Crystal  Symmetry  Case  Theory  Result  expt.
thortveitite (Sc2Si2O7)  C2/m  -  HSE06  unit-cell parameter a 6.494 Å; b-axis length 8.513 Å; cell parameter along the c axis 4.688 Å; density 3.391 g/cm3; average nearest-neighbor distance 1.707 Å; conventional-cell β 102.8 deg  a = 6.505, b = 8.501, c = 4.68 Å (295 K, powder X-ray diffraction, on the paper's own axes), density 3.3 g/cm³ (thortveitite)
NiAs-type IrSn  P63/mmc  -  r2SCAN  unit-cell parameter a 3.992 Å; cell parameter along the c axis 5.629 Å; density 13.29 g/cm3; average nearest-neighbor distance 2.700 Å; shortest center-to-vertex distance in the Ir coordination polyhedron 2.700 Å; longest Ir bond length in the first coordination shell 2.815 Å  a = 3.988, c = 5.567 Å (NiAs type, 298 K)
Sr2Ru4Ge2AsP  Amm2  ε_biax = +2% in the (100) plane  r2SCAN  unit-cell parameter a 5.915 Å; b-axis length 6.077 Å; cell parameter along the c axis 10.84 Å; density 7.082 g/cm3; average nearest-neighbor distance 2.547 Å; shortest center-to-vertex distance in the Ge coordination polyhedron 2.431 Å  -
CaCo2P2  I4/mmm  -  r2SCAN  unit-cell parameter a 3.841 Å; cell parameter along the c axis 9.517 Å; density 5.202 g/cm3; average nearest-neighbor distance 2.372 Å  a = 3.851, c = 9.555 Å (2 K, neutron powder diffraction)
Cd7S4Se3  Imm2  -  HSE06  unit-cell parameter a 4.239 Å; b-axis length 29.68 Å; cell parameter along the c axis 5.995 Å; density 5.074 g/cm3; average nearest-neighbor distance 2.573 Å; average bond length from Se to its 4 closest atoms 2.648 Å  -
AuInSn2  P4mm  -  PBEsol  unit-cell parameter a 3.338 Å; cell parameter along the c axis 8.367 Å; density 9.780 g/cm3; average nearest-neighbor distance 3.056 Å  -
YRh3P  I4mm  -  PBEsol  unit-cell parameter a 3.937 Å; cell parameter along the c axis 10.34 Å; density 8.883 g/cm3; average nearest-neighbor distance 2.373 Å  -
FePS  P21/c  -  r2SCAN  unit-cell parameter a 5.499 Å; b-axis length 5.489 Å; cell parameter along the c axis 5.543 Å; density 5.058 g/cm3; average nearest-neighbor distance 2.192 Å; conventional-cell β 111.1 deg  density 4.84 g/cm³ (arsenopyrite type, 298 K, X-ray density)
Ca2Cu2AsBi  Amm2  -  r2SCAN  unit-cell parameter a 8.116 Å; b-axis length 4.376 Å; cell parameter along the c axis 7.573 Å; density 6.065 g/cm3; average nearest-neighbor distance 2.740 Å; average bond length from Bi to its 3 closest atoms 2.525 Å  -
AlIn3P3Sb  Pm  -  r2SCAN  unit-cell parameter a 5.945 Å; b-axis length 4.197 Å; cell parameter along the c axis 8.458 Å; density 4.612 g/cm3; average nearest-neighbor distance 2.508 Å; conventional-cell β 90.29 deg  -
ordered Cs0.5Li0.5I  P4/nmm  uniaxially strained by -1.5% along [001]  r2SCAN  unit-cell parameter a 5.631 Å; cell parameter along the c axis 10.49 Å; density 3.930 g/cm3; average nearest-neighbor distance 3.036 Å; shortest center-to-vertex distance in the Li coordination polyhedron 2.694 Å; longest Li bond length in the first coordination shell 2.958 Å  -
AuAsTe4  C2/m  at 3 GPa  r2SCAN  unit-cell parameter a 12.61 Å; b-axis length 4.182 Å; cell parameter along the c axis 7.083 Å; density 8.365 g/cm3; average nearest-neighbor distance 2.829 Å; shortest center-to-vertex distance in the Te coordination polyhedron 2.806 Å  -
Janus SnSSe  P3m1  uniaxially strained by +3% along [11-20]  r2SCAN+D3(BJ)  unit-cell parameter a 3.750 Å; density 5.105 g/cm3; average nearest-neighbor distance 2.607 Å; shortest center-to-vertex distance in the Sn coordination polyhedron 2.576 Å; longest Sn bond length in the first coordination shell 2.708 Å; average transverse strain -0.851 %  -
AlNbO4  I-4m2  +2% biaxial strain in the (001) plane  r2SCAN  unit-cell parameter a 3.879 Å; cell parameter along the c axis 9.267 Å; density 4.380 g/cm3; average nearest-neighbor distance 1.930 Å; shortest center-to-vertex distance in the Al coordination polyhedron 1.889 Å; longest Al bond length in the first coordination shell 1.969 Å  -
Ag3AuTeSe  R3  ε_biax = -0.8% in the (0001) plane  HSE06  unit-cell parameter a 7.554 Å; cell parameter along the c axis 8.769 Å; density 8.359 g/cm3; average nearest-neighbor distance 2.638 Å; shortest center-to-vertex distance in the Ag coordination polyhedron 2.751 Å; longest Ag bond length in the first coordination shell 3.045 Å  -
indium(II) selenide  C2/m  ε_biax = -0.75% in the (100) plane  HSE06+D3  unit-cell parameter a 11.56 Å; b-axis length 4.043 Å; cell parameter along the c axis 5.072 Å; density 5.773 g/cm3; average nearest-neighbor distance 2.660 Å; shortest center-to-vertex distance in the In coordination polyhedron 2.660 Å  unstrained InSe (rhombohedral, R3m): density 5.53 g/cm³